Simulation summary

We ran PBEsol on HfNi2Si2 [I4/mmm] and found that its unit cell dimension a is 3.719 angstrom, its lattice parameter c is 9.619 angstrom, its theoretical density is 8.790 g/cm³, its average nearest-neighbor distance ⟨dNN⟩ is 2.369 angstrom and its smallest interatomic separation is 2.245 angstrom.
When CaMg2Bi2 [P-3m1] is calculated with PBEsol, the unit cell dimension a is 4.735 angstrom, the lattice parameter c is 7.594 angstrom, the theoretical density is 5.706 g/cm³, the average nearest-neighbor distance ⟨dNN⟩ is 2.987 angstrom and the smallest interatomic separation is 2.915 angstrom. In experiments on it, a = 4.724, c = 7.651 Å (173 K, diffraction) and the density is 5.8 g/cm³ (Al2CaSi2 type, direct density measurement).
We ran PBE+D3(BJ) on Ta2W2S5Se3 [Cm] and found that its unit cell dimension a is 25.10 angstrom, its b is 3.278 angstrom and its lattice parameter c is 5.679 angstrom.
When substitutional Al on the Si site (AlSi) in EuGe2-type calcium disilicide (1 of 18 replaced) is calculated with PBE, the unit cell dimension a is 3.916 angstrom, the lattice parameter c is 4.925 angstrom, the mean distance between the dopant and its 3 nearest neighbours is 2.450 angstrom and the relative change in volume per atom is 1.042 %.